DFT results

Compound & Space group & System & Functional & Result & expt. \\
\hline
cubic BaTiO$_3$ & Pm$\bar{3}$m & - & DFT (r2SCAN) & formation enthalpy -3.4 eV per atom & BaTiO3 (P4mm): formation enthalpy -1659.8 kJ/mol (298 K) \\
Y3Sc2In3N8 & Cm & - & DFT-PBEsol & hole effective mass (harmonic mean over directions) 0.507 m0 & - \\
Al$_2$NP & P3m1 & - & vdW-DF & formation enthalpy -0.9 eV per atom & - \\
ScGaAlN$_3$ & I4mm & ε$_{biax}$ = -1% in the (001) plane & DFT (LDA) & computed VBM–CBM gap 0.6 eV & - \\
cuprite (Cu$_2$O) & - & - & PBEsol0 & computed VBM–CBM gap 2.8 eV & band gap 2.1 eV (direct) \\
Ga5Al3N8 & Cm & -1% uniaxial strain along [001] & DFT-PBEsol & electron band mass 0.22 m0 & - \\
Sc3Ga2AlN6 & Cm & -0.8% biaxial strain in the (100) plane & DFT (r2SCAN) & electron band mass 0.34 m0 & - \\
NbNiSi$_4$ & F222 & - & DFT (LDA) & DOS within ~0.2 eV of E$_F$ 0.705 states/eV per atom & - \\
wurtzite InN & P6$_3$mc & - & DFT-PBEsol & stiffness matrix element C44 47.86 GPa; Hill-averaged Poisson ratio 0.323; theoretical Vickers hardness (H$_v$, empirical model) 8.172 GPa; isotropic aggregate V$_P$ 5.480 km/s; speed of sound (shear waves, polycrystal) 2.800 km/s; elastic-constant Debye temperature T$_D$ 374.6 K & Knoop hardness 1140 kgf/mm² (wurtzite), Debye temperature 660 K (wurtzite, calorimetric, calorimetry); InN (P63mc): C44 55 GPa (film, grazing-incidence inelastic x-ray scattering) \\
zinc-blende BP & - & uniaxially strained by -3% along [111] & HSE06@PBE & computed VBM–CBM gap 1.7 eV & unstrained BP (F-43m): band gap 2.0 eV (300 K) \\
PNbS$_4$ & I$\bar{4}$ & ε$_{biax}$ = +2% in the (001) plane & DFT-PBEsol & elastic strain energy 0.565 meV per atom; average in-plane stress (tensile positive) 0.179 GPa & - \\
Sn$_2$CGe & R3m & - & DFT-PBE & unit-cell edge length a 3.971 Å; c lattice constant 20.13 Å; density ρ 5.835 g/cm³; average nearest-neighbor distance 2.351 Å; shortest bond length from Ge to its first coordination sphere 2.578 Å; longest center-to-vertex distance in the Ge coordination polyhedron 2.688 Å & - \\